Simulation summary

Within SevenNet-0 (machine-learned potential), tetragonal HfNiSi4Ti2 [P4/mmm, No. 123] (remark: doubtful: it relaxed to a cell whose proportions differ from the given one's by over 8%; without LO-TO splitting) is found to have a highest optical phonon frequency at Γ of 292 1/cm. B1 SeSr was studied in DFT (r2SCAN) (remark: without LO-TO splitting), where its highest optical phonon frequency at Γ equals 136 1/cm. Experiment gives it a zone-centre TO phonon of 141 cm⁻¹. alpha-LiAlO2 [R-3m] was studied in DFT-PBEsol (remark: without LO-TO splitting), where its highest optical phonon frequency at Γ equals 716 1/cm. trigonal Cu2GaO4Sc [P-3m1, No. 164] was studied in DFT-PBEsol (remark: without LO-TO splitting), where its highest optical phonon frequency at Γ equals 744 1/cm. Within DFT-PBEsol, tetragonal As4Cd3Mg3 [P-42m, No. 111] (remark: without LO-TO splitting) is found to have a highest optical phonon frequency at Γ of 307 1/cm. NbAl [P-6m2] was studied in PET-OMat-S (machine-learned potential) (remark: without LO-TO splitting), where its highest optical phonon frequency at Γ equals 367 1/cm. Within EAM (force field), rhombohedral Al4Co [R-3m, No. 166] (remark: doubtful: it relaxed to a cell whose proportions differ from the given one's by over 8%; without LO-TO splitting) is found to have a highest optical phonon frequency at Γ of 291 1/cm. Within SevenNet-0 (machine-learned potential), Pb2HfSnO6 [P4/mmm] (at 5 GPa) (remark: without LO-TO splitting) is found to have a highest optical phonon frequency at Γ of 762 1/cm. cubic CaLiPb2 [F-43m, No. 216] (with the lattice vectors of LiCaIn2) was studied in DFT-PBEsol (remark: without LO-TO splitting), where its highest optical phonon frequency at Γ equals 274 1/cm. Within DFT-PBEsol, B1 HLi (under uniaxial strain of +1.6% in the [111] direction) (remark: without LO-TO splitting) is found to have a highest optical phonon frequency at Γ of 615 1/cm. When unstrained HLi (Fm-3m) is measured, the highest zone-centre phonon is 592.4 cm⁻¹. cubic Laves phase Al2Y (external pressure of 1 GPa) was studied in DFT (r2SCAN) (remark: without LO-TO splitting), where its highest optical phonon frequency at Γ equals 400 1/cm. hexagonal GaN [P-6m2, No. 187] was studied in optB88-vdW (remark: without LO-TO splitting), where its highest optical phonon frequency at Γ equals 707 1/cm. In the lab, GaN (F-43m) shows a highest zone-centre phonon of 552 cm⁻¹. Within PET-OMat-S (machine-learned potential), SnSi3O8 [Cmmm] (remark: without LO-TO splitting) is found to have a highest optical phonon frequency at Γ of 866 1/cm. Within r2SCAN+D3(BJ), C [Fd-3m] (-0.5% biaxial strain in the (111) plane) (remark: without LO-TO splitting) is found to have a highest optical phonon frequency at Γ of 1349 1/cm. When unstrained C (diamond, Fd-3m) is measured, the highest zone-centre phonon is 1332 cm⁻¹ (single crystal, T2g, Raman). 3R-MoSe2 (+1.5% biaxial strain parallel to (0001), zero out-of-plane strain) was studied in rev-vdW-DF2 (remark: without LO-TO splitting), where its highest optical phonon frequency at Γ equals 333 1/cm. In experiments on MoSe2 (2H, P63/mmc), the highest zone-centre phonon is 353 cm⁻¹ (few layers, film, 2 layers, 300 K, confocal Raman). Within Tersoff (force field), hexagonal GeSi [P-6m2, No. 187] (under uniaxial strain of -2% in the [11-20] direction) (remark: without LO-TO splitting) is found to have a highest optical phonon frequency at Γ of 505 1/cm. As measured, Si0.5Ge0.5 (diamond-type random alloy, Fd-3m) has a highest zone-centre phonon of 490 cm⁻¹ (film, 300 K, Raman scattering).